DFT results

Crystal; Symmetry; Method; C33 [GPa]; C44 [GPa]; C66 [GPa]; lab value
half-Heusler CoZrSb; F-43m; optB88-vdW; 266; 65.3; 65.3; -
rock-salt YSb; Fm-3m; r²SCANh; 154; 30.4; 30.4; -
diamond cubic elemental silicon; Fd-3m; vdW-DF-cx; 155; 74.5; 74.5; "C33 165.7 GPa (single crystal, literature standard; sample axes, axes 1 and 2 not cube axes), C44 79.6 GPa (single crystal, 298 K, adiabatic)"
B2 CoTi; -; r²SCAN+rVV10; 284; 93.2; 93.2; C44 68 GPa (rectangular parallelepiped resonance)
AlTa4C3 MAX phase; -; r²SCAN0; 393; 198; 152; -
wurtzite ZnS; P63mc; RPBE; 123; 26.9; 30.9; C33 138 GPa (single crystal, ultrasonic), C44 28.6 GPa, C66 32.4 GPa
thenardite-type cadmium orthosilicate; -; vdW-DF-cx; 273; 21.0; 39.4; -
rock-salt europium monotelluride; -; PBE0; 85.7; 16.2; 16.2; C44 16.3 GPa (single crystal, 77.6 K, ultrasonic velocities)
scheelite-type calcium wolframate; -; BLYP; 107; 26.9; 32.4; C33 128 GPa (single crystal, 293 K), C44 33.61 GPa (300 K, ultrasound velocities), C66 40.7 GPa (scheelite, single crystal, 298 K)
trippkeite copper(II) metaarsenite; -; vdW-DF-cx; 143; 6.2; 24.1; -
α-BIBO; -; MS2; 128; 10.4; 71.0; -
BaZnF4; Cmc21; r²SCAN+D4; 86.3; 20.1; 30.0; -
rhombohedral elemental antimony; -; RPBE; 20.7; 19.4; 28.3; C33 44.8 GPa (trigonal, single crystal, 298 K), C44 39.5 GPa (α-As type), C66 34.2 GPa (single crystal, 298 K)
LiCrGe2O6; P21/c; B3LYP; 160; 65.2; 73.1; -
pyrope (Al2Mg3Si3O12); -; BLYP; 244; 68.2; 68.2; C44 91.6 GPa (garnet, Brillouin scattering)
Bi2ZnB2O7; Pba2; vdW-DF3-opt2; 172; 56.7; 45.6; -
cubic indium monoarsenide; F-43m; PBEsol; 78.6; 35.6; 35.6; C44 39.5 GPa (293 K)
powellite (calcium molybdenum oxide); -; HSE06; 120; 33.8; 42.1; C33 126.5 GPa (single crystal), C44 36.91 GPa (single crystal), C66 45.8 GPa (powellite, single crystal, 298 K)
skutterudite iridium triarsenide; -; BEEF-vdW; 235; 77.2; 77.2; -
monazite neodymium(III) phosphate; -; vdW-DF2; 177; 52.1; 48.0; -
orthorhombic stannous selenide; Pnma; PBE+D3; 44.1; 43.7; 17.3; -
C49 zirconium disilicide; -; rev-vdW-DF2; 280; 106; 109; -
calcium metagermanate perovskite; Pnma; optB86b-vdW; 306; 117; 135; -
2H-gallium monosulfide; -; r²SCANh; 15.9; 4.8; 45.0; C33 35.8 GPa (β, single crystal, Brillouin scattering), C44 9.96 GPa, C66 44.3 GPa (Brillouin scattering by Polian et al.)
BiCuOSe; P4/nmm; SCAN; 101; 26.8; 42.9; -
LuNi2B2C; I4/mmm; HSEsol; 298; 67.9; 145; C33 306.8 GPa (77 K, ultrasonic phase method), C44 59.7 GPa (77 K, ultrasonic phase method), C66 157.1 GPa (77 K, ultrasonic phase method)
monoclinic copper germanium sulphide; -; r²SCAN; 143; 30.7; 42.5; -
GdAlO3 perovskite; Pnma; HSE06; 394; 147; 162; -
dimorphite (tetraarsenic trisulfide); -; r²SCAN+D3; 15.5; 8.6; 8.0; -
2H-molybdenum(IV) selenide; -; MS2; 11.8; 6.5; 66.3; C33 54.9 GPa (femtosecond pump-probe), C44 17.75 GPa (Raman spectroscopy), C66 71 GPa (single crystal, micro-Brillouin light scattering)
rock-salt sodium iodide; -; vdW-DF-cx; 36.7; 6.9; 6.9; C44 7.42 GPa (NaCl type, single crystal, 298 K)
γ-copper monobromide; -; vdW-DF2; 41.1; 13.6; 13.6; C44 14.7 GPa